Computed values

crystal & space group & system & experimental value & functional & remark & result \\
\hline
TiTaNbC$_{3}$ & I4mm & uniaxially strained by +1% along [110] & - & PBE & - & computed band gap 0.00 eV \\
Mo$_{3}$Cr$_{3}$Si$_{2}$ & R32 & uniaxially strained by -3% along [0001] & - & PBE & - & volume 13.0 Å³ per atom \\
Mo$_{6}$RhPt & P4/mmm & - & - & r2SCAN & - & volume 15.3 Å³ per atom \\
Ti$_{3}$PtS$_{8}$ & R-3m & - & - & GLLB-SC & - & mean electron effective mass 0.41 electron masses \\
ordered Sn$_{0.1}$Si$_{0.4}$Ge$_{0.5}$ & Imm2 & strained +3% in shear between [001] and [100] & - & GFN1-xTB (tight binding) & - & energy relative to the unstrained cell 2.874 meV/atom; shear stress 1.284 GPa \\
SnSi7C8 & P3m1 & - & - & PBE & - & formation energy -0.06 eV per atom \\
Ag$_{2}$Sn$_{3}$ & P-3m1 & uniaxially strained by -1% along [11-20] & - & PET-OMat-S (machine-learned potential) & doubtful: it relaxed to a cell whose proportions differ from the given one's by over 8% & volume 25.1 Å³ per atom \\
CrTiNbN$_{3}$ & P-3m1 & - & - & PBEsol & - & volume 9.4 Å³ per atom \\
ordered Hf$_{0.75}$Ti$_{0.25}$O$_{2}$ & I-42m & uniaxially strained by -1.2% along [110] & - & PBE & - & hole mass (harmonic mean over directions) 1.687 m_e; energy relative to the unstrained cell -0.054 meV/atom; uniaxial stress, positive in tension 0.041 GPa \\
Ti$_{2}$VC$_{3}$ & Immm & - & - & PET-OMAD-S (machine-learned potential) & - & shear modulus (Hill average) 156.8 GPa; Young's modulus (Hill average) 387.7 GPa; Poisson's ratio (Hill average) 0.237; longitudinal speed of sound in a polycrystal 9.225 km/s; transverse speed of sound in a polycrystal 5.419 km/s; elastic Debye temperature 845.2 K \\
BaCuP & P6$_{3}$/mmc & +1% strain along [0001], no Poisson relaxation & - & LDA & - & density of states within about 0.2 eV of the Fermi level 0.236 states/eV per atom; energy relative to the unstrained cell 0.780 meV/atom; uniaxial stress, positive in tension 1.123 GPa \\
WMn & Cmmm & strained +2.25% in shear between [100] and [001] & - & PBE & - & density of states at the Fermi level 0.832 states/eV per atom; mean Fermi velocity 4.511 10⁵ m/s; spin polarisation near the Fermi level 38.14 %; largest spin moment on one atom 1.565 μB; energy relative to the unstrained cell 2.704 meV/atom; shear stress 2.756 GPa \\
h-boron nitride & P6$_{3}$/mmc & uniaxially strained by +2% along [11-20] & unstrained BN (P63/mmc): volume = 9.04 Å³/atom (diffraction) & rev-vdW-DF2 & - & volume 9.1 Å³ per atom \\
B2 RuAl & Pm-3m & +1.6% uniaxial strain along [001], other dimensions held & - & PBE & - & density of states within about 0.2 eV of the Fermi level 0.824 states/eV per atom; mean Fermi velocity 5.385 10⁵ m/s; energy relative to the unstrained cell 3.373 meV/atom; uniaxial stress, positive in tension 4.809 GPa \\
HfPtCl$_{6}$ & P312 & external pressure of 3 GPa & - & r2SCAN & - & density of states within about 0.2 eV of the Fermi level 0.819 states/eV per atom \\
pyrite-type magnesium ditelluride & Pa-3 & +1.5% equibiaxial strain in (111) & - & LDA & doubtful & hole mass (harmonic mean over directions) 0.440 m_e \\
double perovskite barium yttrium niobate & - & - & highest zone-centre phonon = 806 cm⁻¹ (powder, Raman) & PET-OMAD-S (machine-learned potential) & without LO-TO splitting & highest zone-center phonon frequency 789 cm⁻¹ \\
MgRuO$_{3}$ & R-3 & - & - & r2SCAN+rVV10 & doubtful: it includes the strain energy of another functional's geometry & formation energy -1.91 eV per atom \\
Mo$_{3}$Ru$_{3}$Ge$_{2}$Si & P-6 & - & - & LAK & doubtful: it includes the strain energy of another functional's geometry & formation energy -0.11 eV per atom \\
RhPtCuAl & F-43m & external pressure of 3 GPa & - & PBEsol & - & lattice constant a 6.013 Å; density 11.87 g/cm³; mean distance to the nearest neighbour 2.604 Å; shortest distance from Pt to its first shell of neighbours 2.604 Å; longest distance from Pt to its first shell of neighbours 2.604 Å; change in volume -1.406 % \\
ordered Sn$_{0.25}$Si$_{0.75}$ & P-4m2 & +2% equibiaxial strain in (110) & - & GFN1-xTB (tight binding) & without LO-TO splitting & highest zone-center phonon frequency 441 cm⁻¹ \\
ZrMoTi$_{2}$O$_{8}$ & C222 & - & - & PET-OMat-S (machine-learned potential) & - & lowest optical phonon at the zone centre (negative if imaginary) -116.7 cm⁻¹ \\
Ba$_{2}$PdWO$_{6}$ & Fm-3m & using the Ba$_{2}$NiWO$_{6}$ cell parameters & - & PBEsol & - & mean distance to the nearest neighbour 2.109 Å; mean distance from the Pd site to its 6 nearest neighbours 2.102 Å \\
CoPt$_{3}$Ni$_{2}$ & C2/m & +0.75% equibiaxial strain in (001) & - & PBEsol & - & density of states within about 0.2 eV of the Fermi level 1.255 states/eV per atom; spin polarisation near the Fermi level -64.07 %; largest spin moment on one atom 1.932 μB; energy relative to the unstrained cell 1.763 meV/atom; mean in-plane stress, positive in tension 2.850 GPa \\
Sr$_{2}$TiSnO$_{6}$ & I4/m & +3% strain along [110], no Poisson relaxation & - & PBE & - & computed band gap 2.60 eV \\
TiCu & P-6m2 & -1.6% equibiaxial strain in (0001) & unstrained TiCu (P4/mmm): volume = 14.08 Å³/atom (diffraction) & MACE-MPA-0 (machine-learned potential) & - & volume 14.3 Å³ per atom \\
Na$_{5}$NiSO$_{2}$ & P4/mmm & - & volume = 18.99 Å³/atom (diffraction) & PBE & - & volume 19.1 Å³ per atom \\
Ti$_{3}$Nb$_{2}$N$_{5}$ & R-3m & strained +2.4% in shear between [11-20] and [0001] & - & LDA & - & density of states within about 0.2 eV of the Fermi level 0.414 states/eV per atom; energy relative to the unstrained cell 4.208 meV/atom; shear stress 5.827 GPa \\
ordered GaP$_{0.2}$As$_{0.8}$ & R3m & (0001) biaxial strain, ε$_{∥}$ = +1.5%, ε$_{⊥}$ = 0 & - & PBEsol & - & mean distance to the nearest neighbour 2.441 Å; shortest distance from P to its first shell of neighbours 2.369 Å; longest distance from P to its first shell of neighbours 2.437 Å \\
ordered Ge$_{0.75}$Si$_{0.25}$ & Cm & - & - & PBEsol & - & computed band gap 0.39 eV \\
GaAlO$_{3}$ & R32 & +0.5% equibiaxial strain in (0001) & GaAlO3 (alloy, R-3c): band gap = 6.45 eV (film, XPS energy-loss onset) & PBEsol & - & computed band gap 3.91 eV \\
Cd$_{3}$AlGaSnO$_{8}$ & Cm & - & - & PBE & - & shortest distance from Al to its first shell of neighbours 1.887 Å; longest distance from Al to its first shell of neighbours 1.950 Å \\